In$_{2}$Ga$_{3}$AlP$_{6}$ (space group Pm), lead on the gallium site ($\mathrm{Pb_{Ga}}$) (site 2 of 3), 1-in-6 replacement | DD-r²SCANH | calculated HOMO-LUMO energy gap ΔE$_{HL}$: 0.000 eV
GaAl$_{2}$B$_{2}$N$_{5}$ (010) (space group Imm2), 21.4 Å slab | hybrid DFT (HSE06) | specific surface energy: 2.97 J m⁻²
Nb$_{3}$W$_{3}$Mo$_{2}$ (100) (space group Immm), 9.0 Å slab | HSE12 | average DOS within approximately ±0.2 eV of the Fermi level: 0.440 states/eV per atom
WMo2Al8 (space group C2/m), Ga substituting for Al (next to 8 Al, 3 Mo and 1 W), 1 in 24 | DFT-PBEsol | average DOS within approximately ±0.4 eV of the Fermi level: 0.203 states/eV per atom
Ca$_{3}$GaN (space group Pm$\bar{3}$m), neutral gallium vacancy ($\mathrm{V_{Ga}}$), supercell size: 35 atoms, reference: pure elements | mBEEF (remark: doubtful: it includes the strain energy of another functional's geometry) | defect formation energy: 0.61 eV
MnCo$_{5}$Al$_{4}$ (space group P4/mmm), neutral aluminum vacancy ($\mathrm{V_{Al}}$) (site 1 of 2), supercell size: 40 atoms, reference: pure elements | vdW-DF2 (remark: doubtful: it includes the strain energy of another functional's geometry) | defect formation energy: 2.62 eV
HfZrS$_{3}$Se (space group C2/m), two-dimensional (2D) nanosheet, 2-layer | r²SCAN+D3(BJ) | E$_{vac}$ − E$_{CBM}$: 5.22 eV
Bi$_{2}$S$_{2}$Se (space group R$\bar{3}$m) | HSE06+D3 | calculated energy band gap: 1.51 eV
La$_{2}$Cu$_{2}$GeSn (space group P$\bar{6}$m2), arsenic on the germanium site ($\mathrm{As_{Ge}}$), 1-in-4 replacement | r²SCAN+SOC | average DOS within approximately ±0.4 eV of the Fermi level: 0.557 states/eV per atom
La3Al3Si (space group Imm2) | hybrid DFT (HSE06) | average DOS within approximately ±0.2 eV of the Fermi level: 0.562 states/eV per atom
SrMg$_{4}$ (110) (space group I4/m), 20.3 Å slab | DFT-PBEsol | calculated energy band gap: 0.00 eV
Fe3Co4Ni5 (space group P2/m), Zn substituting for Ni (site 1 of 3), 1 in 10 | DFT (r2SCAN) | cell parameter a: 4.985 Å | unit cell dimension b: 3.547 Å | lattice constant c: 7.795 Å | mean distance between the dopant and its 12 nearest neighbours: 2.520 Å | relative change in volume per atom: 1.011 %
Y3CBi (space group P4/mbm) | DFT (LDA) (remark: doubtful: it includes the strain energy of another functional's geometry) | enthalpy of formation: -0.64 eV per atom
Cs2Zn2STe2 (space group C2/m) | OFR2 | calculated energy band gap: 1.55 eV
ordered CdS$_{0.4}$Se$_{0.6}$ (11$\bar{2}$0) (space group R3m), 4.2 Å slab | DFT-PBEsol | ionization energy: 5.81 eV
LaRhGe, (11$\bar{2}$0) slab, roughly 8 angstroms thick, using the ordered phase's crystallographic axes | DFT (LDA) | vacuum work function: 4.06 eV
AuAlS$_{2}$ (010) (space group P2/c), 3.5 Å slab | DFT-PBEsol | E$_{vac}$ − E$_{CBM}$: 3.58 eV
low-pressure Mg$_{3}$BN$_{3}$, manganese on the magnesium site ($\mathrm{Mn_{Mg}}$) (3-fold site), 1-in-24 replacement | B1WC | calculated HOMO-LUMO energy gap ΔE$_{HL}$: 1.071 eV | total spin magnetic moment of the cell: 5 Bohr magnetons | maximum site-projected spin moment: 4.312 Bohr magnetons
V$_{3}$Al$_{2}$C (space group P4$_{1}$32), nitrogen on the carbon site ($\mathrm{N_{C}}$), 1-in-4 replacement | r²SCAN+D3(BJ)-ATM | average DOS within approximately ±0.4 eV of the Fermi level: 0.492 states/eV per atom
Ta$_{5}$VPt$_{2}$ (space group P$\bar{4}$m2), palladium on the platinum site ($\mathrm{Pd_{Pt}}$), 1-in-8 replacement | DFT-PBEsol | ΔE$_{sub}$: 1.04 eV
AuCuInSn$_{3}$ (space group P3m1), gallium on the tin site ($\mathrm{Ga_{Sn}}$) (site 4 of 6), 1-in-18 replacement | DFT (LDA) (remark: doubtful: it includes the strain energy of another functional's geometry) | ΔE$_{sub}$: -0.03 eV
Ag$_{5}$Cu$_{4}$ (space group P$\bar{3}$m1), neutral silver vacancy ($\mathrm{V_{Ag}}$) (site 3 of 3), 36-atom host supercell | DFT-PBEsol | average DOS within approximately ±0.4 eV of the Fermi level: 0.290 states/eV per atom
TaMoSi (100) (space group Pnma), 10.2 Å slab | DFT-PBEsol | vacuum work function: 3.69 eV
As$_{3}$PSe$_{6}$ (space group Cm) | r²SCAN+D3(BJ) (remark: doubtful: the cell and its end members may not have kept one structure) | ΔE$_{mix}$ vs. C2/m P$_{2}$Se$_{3}$ and C2/m As$_{2}$Se$_{3}$: 5.738 meV per atom
SbSeI (space group Pnma), tellurium on the iodine site ($\mathrm{Te_{I}}$), 12.5% Te substitution | rev-vdW-DF2 | calculated maximum gap around the Fermi energy: 0.804 eV | calculated HOMO-LUMO energy gap ΔE$_{HL}$: 0.000 eV; vs expt.: undoped SbSeI (Pnma): band gap = 1.66 eV
Ca$_{2}$PtPdSn$_{4}$ (space group Amm2), gold on the palladium site ($\mathrm{Au_{Pd}}$), 1-in-4 replacement | HSE12s | average DOS within approximately ±0.4 eV of the Fermi level: 0.281 states/eV per atom
RuRh3Co2Al6 (space group P4/mmm), neutral Ru vacancy, 48-atom cell | DFT (r2SCAN) | average DOS within approximately ±0.4 eV of the Fermi level: 0.250 states/eV per atom | spin polarisation of the electronic states near the Fermi level: 20.15 % | total spin magnetic moment of the cell: 2.651 Bohr magnetons | maximum site-projected spin moment: 0.618 Bohr magnetons
Au$_{4}$Si (100) (space group C222$_{1}$), 11.7 Å slab | hybrid DFT (HSE06) (remark: doubtful: it includes the strain energy of another functional's geometry) | specific surface energy: 1.05 J m⁻²
Ti$_{12}$AgZn$_{3}$ (space group P4/mmm), gold on the zinc site ($\mathrm{Au_{Zn}}$) (site 2 of 2), 1-in-6 replacement | SevenNet-l3i5 (machine-learned potential) | ΔE$_{sub}$: -0.52 eV
CuInCrS4 (space group Imma) | rVV10 | average DOS within approximately ±0.4 eV of the Fermi level: 0.562 states/eV per atom | spin polarisation of the electronic states near the Fermi level: 52.37 % | maximum site-projected spin moment: 2.534 Bohr magnetons
NbV$_{2}$Cr (space group C2/m) | DFT (r2SCAN) | cell volume per atom: 14.0 Å^3/atom
PbRu$_{2}$O$_{6}$ (space group P$\bar{3}$1m) | DFT-PBEsol | cell volume per atom: 13.2 Å^3/atom